DFT results

Compound  Symmetry  System  Method  Remark  Result  experiment
SrCo2NiF8  P2/m  -  DFT (PBEsol)  not the ground state  total magnetic moment per atom 0.67 μB/atom  -
rhombohedral C$_6$H$_{12}$N$_3$OP  R3m  -  r2SCAN+D3(BJ)  -  formation enthalpy -0.21 eV/atom  -
tetragonal Cr$_3$ScTi$_2$  P4/mmm  ε$_{biax}$ = +3.6% in the (001) plane  DFT (PBEsol)  doubtful  total magnetic moment per atom 0.00 μB/atom  -
tetragonal Al$_3$GaLa$_2$Ni$_4$  P-4m2  with the lattice vectors of La$_2$Pt$_4$GaAl$_3$  mBEEF  -  calculated band-gap energy 0.00 eV  -
monoclinic CoNiSi$_2$  P2$_1$  -  LAK  -  D(E) averaged from about 0.2 eV below to about 0.2 eV above E$_F$ 0.390 states/eV per atom  -
monoclinic AgBi$_3$S$_5$  C2/m  ε$_{biax}$ = -1.5% in the (100) plane  HSE06 hybrid DFT  -  calculated direct band gap 1.205 eV  unstrained AgBi3S5 (C2/m): band gap 0.6 eV (polycrystal, 295 K, diffuse reflectance absorption edge)
monoclinic Bi$_6$S$_4$Se$_2$Te$_3$  Cm  -  r2SCAN+D3(BJ)  doubtful: it includes the strain energy of another functional's geometry  formation enthalpy -0.39 eV/atom  -
CrFCl2  Immm  +2% biaxial strain in the (001) plane  rev-vdW-DF2  doubtful  CBM effective mass 1.05 m0  -
monoclinic C$_{18}$H$_8$N$_4$O$_2$  C2/m  P = 2 GPa  DFT-LDA  -  calculated band-gap energy 1.10 eV  -
rhombohedral CoFe$_5$Pt  R3m  -  MACE-MPA-0 (machine-learned potential)  -  isotropic shear modulus μ (Hill approximation) 29.25 GPa; modulus of elasticity (Hill average) 82.56 GPa; single-crystal elastic constant C11 274.2 GPa; single-crystal elastic constant C12 129.1 GPa; single-crystal elastic constant C13 89.04 GPa; single-crystal elastic constant C33 242.0 GPa  -
YSc2InAs  P4/mmm  -  r2SCAN meta-GGA  -  formation enthalpy -0.70 eV/atom  -
orthorhombic GeHgS  Pmn2$_1$  -  PET-OMAD-S (machine-learned potential)  -  average volume per atom 22.5 Å³ per atom  -
orthorhombic CoNi$_3$Pd  Imm2  uniaxial strain ε = +2.4% along [001]  MACE-MPA-0 (machine-learned potential)  -  average volume per atom 12.0 Å³ per atom  -
Na2AgF3  P-3m1  -  DFT (PBEsol)  -  lowest zone-center optical phonon frequency (negative if imaginary) 69.18 cm^-1; orientationally averaged electronic relative permittivity ε$_r$,∞ 2.573; directionally averaged long-wavelength refractive index 1.604  -
HfMnRhFe  P4222  -  SevenNet-l3i5 (machine-learned potential)  -  polycrystalline transverse sound velocity 1.749 km s⁻¹; Debye temperature derived from elastic moduli 241.1 K  -
PbSnHgSe3  Imm2  -  r2SCAN-L  doubtful: it includes the strain energy of another functional's geometry  formation enthalpy -0.37 eV/atom  -